1. GeZnO2 (P4mm): rev-vdW-DF2 density 4.692 g/cm³, mean distance to the nearest neighbour 2.022 Å, lattice constant a 3.789 Å, lattice constant c 4.192 Å, mean distance from Ge to its 4 nearest neighbours 2.116 Å
2. monoclinic Co2NiPdSi3Ge (Pm), m/n superlattice, m = 2, n = 2: PBE density 6.999 g/cm³, mean distance to the nearest neighbour 2.320 Å, lattice constant a 5.352 Å, lattice constant b 3.259 Å, lattice constant c 11.97 Å, β of the conventional cell 90.03 °
3. NbMoCr2Al2C2 (P3m1), 1 + 1 superlattice: LDA density 6.383 g/cm³, mean distance to the nearest neighbour 2.162 Å, lattice constant a 2.928 Å, lattice constant c 12.99 Å, mean distance from Nb to its 3 nearest neighbours 2.151 Å, mean distance from Mo to its 3 nearest neighbours 2.094 Å
4. monoclinic PbSiSnGe (Pm), m/n superlattice, m = 1, n = 1: PBEsol density 6.105 g/cm³, mean distance to the nearest neighbour 2.561 Å, lattice constant a 7.501 Å, lattice constant b 4.282 Å, lattice constant c 7.654 Å, β of the conventional cell 109.3 °
5. monoclinic ordered Si0.375Ge0.375Sn0.25 (Pm), m/n superlattice, m = 1, n = 1: r2SCAN density 4.558 g/cm³, mean distance to the nearest neighbour 2.455 Å, lattice constant a 6.786 Å, lattice constant b 4.089 Å, lattice constant c 7.085 Å, β of the conventional cell 90.00 °
6. tetragonal AgPt (P4/mmm), m/n superlattice, m = 1, n = 1: PBEsol density 16.00 g/cm³, mean distance to the nearest neighbour 2.748 Å, lattice constant a 2.748 Å, lattice constant c 4.161 Å, mean distance from Pt to its 12 nearest neighbours 2.814 Å, mean distance from Ag to its 12 nearest neighbours 2.814 Å
7. trigonal WMoS2Te2 (P3m1): PBE+D3(BJ) density 8.152 g/cm³, mean distance to the nearest neighbour 2.519 Å, lattice constant a 3.318 Å, lattice constant c 12.80 Å, mean distance from Te to its 3 nearest neighbours 2.716 Å
8. IrPt (P-6m2), 1 + 1 superlattice: PBEsol density 22.05 g/cm³, mean distance to the nearest neighbour 2.739 Å, lattice constant a 2.739 Å, lattice constant c 4.490 Å, mean distance from Ir to its 12 nearest neighbours 2.742 Å, mean distance from Pt to its 12 nearest neighbours 2.742 Å
9. orthorhombic Fe4NiPtB6 (Amm2), m/n superlattice, m = 1, n = 1: PBE density 8.881 g/cm³, mean distance to the nearest neighbour 1.978 Å, lattice constant a 9.380 Å, lattice constant b 2.931 Å, lattice constant c 7.372 Å, mean distance from Ni to its 7 nearest neighbours 2.160 Å
10. trigonal TaWSe2S2 (P3m1), m/n superlattice, m = 4, n = 4: rev-vdW-DF2 density 8.145 g/cm³, mean distance to the nearest neighbour 2.511 Å, lattice constant a 3.307 Å, lattice constant c 25.27 Å, mean distance from S to its 3 nearest neighbours 2.460 Å, mean distance from Se to its 3 nearest neighbours 2.562 Å
11. hexagonal Ag2MnCoO4 (P-6m2), m/n superlattice, m = 2, n = 2: PBEsol density 7.445 g/cm³, mean distance to the nearest neighbour 1.972 Å, lattice constant a 2.834 Å, lattice constant c 25.24 Å, mean distance from Co to its 6 nearest neighbours 1.892 Å, mean distance from Mn to its 6 nearest neighbours 1.927 Å
12. monoclinic ScTaAlAs (Pm): PBEsol density 7.944 g/cm³, mean distance to the nearest neighbour 2.602 Å, lattice constant a 5.247 Å, lattice constant b 3.802 Å, lattice constant c 6.870 Å, β of the conventional cell 90.23 °
13. 4H-ZnSe (P63mc): PBEsol density 5.348 g/cm³, mean distance to the nearest neighbour 2.440 Å, lattice constant a 3.983 Å, lattice constant c 13.05 Å, mean distance from Se to its 4 nearest neighbours 2.442 Å; vs observed: ZnSe (F-43m): density = 5.27 g/cm³ (Irtran 4)
14. monoclinic Mg3In3SiGe (Pm), m/n superlattice, m = 1, n = 1: PBE density 4.614 g/cm³, mean distance to the nearest neighbour 2.796 Å, lattice constant a 6.737 Å, lattice constant b 4.296 Å, lattice constant c 6.769 Å, β of the conventional cell 107.8 °
15. tetragonal PdPt (P4/nmm), m/n superlattice, m = 2, n = 2: PBEsol density 16.98 g/cm³, mean distance to the nearest neighbour 2.743 Å, lattice constant a 2.759 Å, lattice constant c 7.748 Å, mean distance from Pd to its 12 nearest neighbours 2.749 Å, mean distance from Pt to its 12 nearest neighbours 2.757 Å
16. GdScO3 (P3m1), 3 + 3 superlattice: PBE density 6.468 g/cm³, mean distance to the nearest neighbour 2.213 Å, lattice constant a 3.586 Å, lattice constant c 17.30 Å, mean distance from Gd to its 7 nearest neighbours 2.390 Å, mean distance from Sc to its 7 nearest neighbours 2.278 Å; vs observed: GdScO3 (perovskite, Pnma): density = 6.638 g/cm³ (from unit-cell volume)
17. InAlPSb (P3m1): PBEsol density 4.493 g/cm³, mean distance to the nearest neighbour 2.492 Å, lattice constant a 4.247 Å, lattice constant c 6.968 Å, mean distance from P to its nearest neighbour 2.374 Å
18. tetragonal Hf2C (P42/mnm): PBE density 12.43 g/cm³, mean distance to the nearest neighbour 2.282 Å, lattice constant a 5.422 Å, lattice constant c 3.355 Å, mean distance from C to its 6 nearest neighbours 2.284 Å
19. monoclinic InGaAl2P4 (Pm), m/n superlattice, m = 1, n = 1: LDA density 3.566 g/cm³, mean distance to the nearest neighbour 2.365 Å, lattice constant a 6.418 Å, lattice constant b 3.896 Å, lattice constant c 6.749 Å, β of the conventional cell 90.10 °
20. CsCl-type CsBr (Pm-3m): PBEsol density 4.612 g/cm³, mean distance to the nearest neighbour 3.678 Å, lattice constant a 4.247 Å, mean distance from Br to its 8 nearest neighbours 3.678 Å; vs observed: density = 4.49 g/cm³, a = 4.29 Å (cubic CsCl type, quoted experimental value)
21. In2AlGaAsSb3 (Pmm2), 1 + 1 superlattice: PBE density 5.071 g/cm³, mean distance to the nearest neighbour 2.663 Å, lattice constant a 4.441 Å, lattice constant b 8.952 Å, lattice constant c 6.313 Å, mean distance from Al to its 4 nearest neighbours 2.641 Å
22. hexagonal SrEuTl4 (P-6m2), m/n superlattice, m = 1, n = 1: PBEsol density 9.904 g/cm³, mean distance to the nearest neighbour 3.127 Å, lattice constant a 5.066 Å, lattice constant c 7.974 Å, mean distance from Sr to its 14 nearest neighbours 3.633 Å, mean distance from Eu to its 14 nearest neighbours 3.598 Å
23. tetragonal ordered InP0.5As0.5 (P-4m2): PBE density 4.972 g/cm³, mean distance to the nearest neighbour 2.616 Å, lattice constant a 4.296 Å, lattice constant c 6.071 Å, mean distance from As to its 4 nearest neighbours 2.661 Å
24. rhombohedral AuBiNCl (R3m): rVV10 density 8.589 g/cm³, mean distance to the nearest neighbour 2.354 Å, lattice constant a 3.575 Å, lattice constant c 23.86 Å, mean distance from N to its 4 nearest neighbours 2.190 Å
25. tetragonal ordered In0.5Al0.5P (P-4m2): PBE density 3.610 g/cm³, mean distance to the nearest neighbour 2.442 Å, lattice constant a 4.044 Å, lattice constant c 5.731 Å, mean distance from In to its 4 nearest neighbours 2.557 Å
26. hexagonal Li2TaNbN2Cl2 (P-6m2), m/n superlattice, m = 1, n = 1: PBEsol density 6.118 g/cm³, mean distance to the nearest neighbour 2.230 Å, lattice constant a 3.053 Å, lattice constant c 13.00 Å, mean distance from Nb to its 6 nearest neighbours 2.546 Å, mean distance from Ta to its 6 nearest neighbours 2.167 Å
27. tetragonal MoWGe2Si2 (P4mm), m/n superlattice, m = 2, n = 2: LDA density 9.575 g/cm³, mean distance to the nearest neighbour 2.609 Å, lattice constant a 3.236 Å, lattice constant c 15.94 Å, mean distance from W to its 10 nearest neighbours 2.646 Å, mean distance from Mo to its 10 nearest neighbours 2.640 Å
28. Sr2MgZnF8 (P4/mmm), 1 + 1 superlattice: PBEsol density 4.445 g/cm³, mean distance to the nearest neighbour 2.273 Å, lattice constant a 3.761 Å, lattice constant c 11.01 Å, mean distance from Mg to its 8 nearest neighbours 2.243 Å, mean distance from Zn to its 8 nearest neighbours 2.244 Å
29. NaLiZn3Te4 (F-43m), 2 + 2 superlattice: LDA density 5.128 g/cm³, mean distance to the nearest neighbour 2.635 Å, lattice constant a 12.40 Å, mean distance from Na to its 4 nearest neighbours 2.773 Å, mean distance from Li to its 4 nearest neighbours 2.597 Å
30. monoclinic InGa2AlAs2P2 (Pm), m/n superlattice, m = 1, n = 1: PBEsol density 4.504 g/cm³, mean distance to the nearest neighbour 2.423 Å, lattice constant a 6.923 Å, lattice constant b 4.000 Å, lattice constant c 6.957 Å, β of the conventional cell 109.3 °
31. MoSTe (R3m): PBE+D3(BJ) density 6.942 g/cm³, mean distance to the nearest neighbour 2.516 Å, lattice constant a 3.328 Å, lattice constant c 19.13 Å, mean distance from Te to its 3 nearest neighbours 2.712 Å
32. monoclinic ordered Ti0.5Zr0.5N (C2/m): PBE density 6.333 g/cm³, mean distance to the nearest neighbour 2.165 Å, lattice constant a 10.40 Å, lattice constant b 3.139 Å, lattice constant c 5.451 Å, β of the conventional cell 99.97 °